Computed values

Ir2 Nb1 (space group C2/m) was studied in HSE06, where its mean atomic volume equals 15.1 Å^3/atom.
K1 La2 Mn1 O5 (space group Immm) (spins up-up-down) was studied in LDA, where its D(E) averaged from about 0.4 eV below to about 0.4 eV above E<sub>F</sub> equals 0.371 states/eV per atom, its spin polarization near the Fermi level equals -7.24 % and its max. atomic spin moment m<sub>s</sub> equals 2.257 μB.
Within PET-OMat-S (machine-learned potential), HfPdNi2Si4 (space group Pm) (-2.4% uniaxial strain along [001]) is found to have an elastic strain energy of 1.788 meV per atom and a tension-positive uniaxial stress of -1.731 GPa.
Within PBEsol, Cu8 Si1 (space group I4/mmm) (remark: doubtful: the k-mesh, or the interpolation on it, may be too coarse) is found to have a D(E) averaged from about 0.2 eV below to about 0.2 eV above E<sub>F</sub> of 0.267 states/eV per atom.
Within r2SCAN, Au2CuIn (space group I-4m2) is found to have a D(E) averaged from about 0.2 eV below to about 0.2 eV above E<sub>F</sub> of 0.283 states/eV per atom, a ⟨v<sub>F</sub>⟩ of 11.04 10⁵ m/s and a total-energy difference E − E_Pmmn of 10.60 meV per atom.
B1 Ga2 N3 (space group Imm2) (at 2.5 GPa) was studied in G0W0+BSE, where its index of refraction at 589 nm (excitons included) equals 2.387.
Co1 Nb1 O6 Pb2 (space group Fm-3m) was studied in LDA, where its computed band-gap energy equals 0.44 eV.
Within PET-OMat-S (machine-learned potential), Cd2 Fe3 Ge1 (space group R-3m) is found to have a ΔH<sub>f</sub> of 0.15 eV atom⁻¹.
Al1 Au2 F5 (space group Immm) was studied in LDA (remark: doubtful: it includes the strain energy of another functional's geometry), where its ΔH<sub>f</sub> equals -1.98 eV atom⁻¹.
Within PBEsol, Ag1 F4 Pt1 (space group C2/m) is found to have a theoretical density of 6.936 g/cm3.
Co2 Ni1 Pd1 Pt2 (space group P4mm) (+1.5% biaxial strain in the (001) plane) was studied in PBEsol, where its strain perpendicular to the (001) plane equals -1.733 %.
Within optB88-vdW, MgGa<sub>2</sub>O<sub>4</sub> (magnesium gallate) (space group R3m) is found to have a mean atomic volume of 10.8 Å^3/atom.
Within r2SCAN, Ga1 Y3 Zn2 (space group P-3m1) (+1.6% biaxial strain in the (0001) plane) is found to have a D(E) averaged from about 0.2 eV below to about 0.2 eV above E<sub>F</sub> of 0.736 states/eV per atom, an elastic strain energy of 5.614 meV per atom and a half-trace of the in-plane stress tensor (compression negative) of 2.419 GPa.
Within B3LYP, Cd1 La2 Mn1 O6 (space group R-3) (on the lattice of MgLa2MnO6) is found to have a computed band-gap energy of 4.30 eV.
In experiments on Cs2AgBiBr6 (Fm-3m), the highest zone-centre phonon is 177 cm⁻¹ (by Raman spectroscopy, on a single crystal). Within PBEsol, elpasolite cesium silver bismuth bromide (+2.4% biaxial strain in the (001) plane, other dimensions held) (remark: without LO-TO splitting) is found to have a highest Γ-point phonon frequency of 162 cm⁻¹.
Within PET-OMAD-S+D3(BJ) (machine-learned potential), Tl4SnSe8 (space group R3m) (-0.75% uniaxial strain along [0001]) is found to have an elastic strain energy of 0.245 meV per atom and a tension-positive uniaxial stress of -0.381 GPa.
Within B3PW91, Li<sub>2</sub>BaSiO<sub>4</sub> (lithium barium orthosilicate) (space group I-42m) (+2% biaxial strain in the (100) plane, other dimensions held) is found to have a computed min. direct gap of 6.620 eV and a median of the optical transition energies of 12.79 eV.
NiCuIn2 (space group P-6m2) was studied in PBEsol, where its mean atomic volume equals 16.5 Å^3/atom.
Pb3 S4 Zn1 (space group P-43m) was studied in r2SCAN, where its strong-absorption onset (α = 10 μm⁻¹) equals 2.009 eV, its reflectance (589 nm) equals 29.18 %, its optical constant n at 589 nm equals 3.237, its absorption index k at 589 nm equals 0.575, its optical constant n at 193 nm equals 1.218 and its absorption index k at 193 nm equals 1.786.
Within MGGAC, Ga1 Se2 Y3 (space group C2/c) is found to have a computed band-gap energy of 0.00 eV.
Within r2SCAN, Ca1 O9 Ta7 (space group P4/mmm) is found to have a C<sub>33</sub> of 410.5 GPa, a C<sub>44</sub> of 79.14 GPa, a Poisson's ratio (Voigt–Reuss–Hill average) of 0.273, a polycrystalline longitudinal sound velocity of 5.981 km/s, a transverse elastic wave velocity in the polycrystal of 3.343 km/s and a Debye characteristic temperature from elastic data of 477.4 K.
Within LDA, Al1 Ce1 Ga3 Ni1 (space group Cmcm) is found to have a D(E) averaged from about 0.4 eV below to about 0.4 eV above E<sub>F</sub> of 1.567 states/eV per atom.
Within GFN1-xTB (tight binding), N6 Sc1 Ti5 (space group C2/m) (at 2 GPa) is found to have a mean atomic volume of 9.2 Å^3/atom.
C<sub>6</sub>H<sub>6</sub>N<sub>2</sub>O<sub>4</sub>S (space group Cc) (at 3 GPa) was studied in GLLB-SC (remark: doubtful), where its effective mass of electrons equals 4.84 m_e.